DFT results

| compound | symmetry | system | method | volume [Å³ per atom] | experiment |
|---|---|---|---|---|---|
| trigonal ZnCdSSe | P3m1, #156 | P = 1 GPa | PET-OMAD-S (machine-learned potential) | 23.1 | - |
| marcasite RuP2 | - | ε_[100] = +1%, uniaxial | MACE-MPA-0+D3(BJ) (machine-learned potential) | 14.4 | unstrained RuP2 (Pnnm): volume = 14.42 Å³/atom (diffraction) |